First-principles data

Calculations on CrCu3 (I4/mmm) with GGA-PBEsol yield a ΔH_f of 0.2 eV/atom. Calculations on Ti3MoAl2 (P4/mmm) (P = 2 GPa) with r²SCAN yield a DOS within ~0.2 eV of E_F of 0.611 states/eV per atom. Calculations on CdPb4SSe4 (I4/m) with GGA-PBEsol yield a cell volume per atom of 27 Å³ per atom. Calculations on LaNiO3 (Imma) with SOGGA yield a calculated energy gap of 0.0 eV. In the lab, LaNiO3 (R-3c) shows a band gap of 0 eV (a metal, no gap).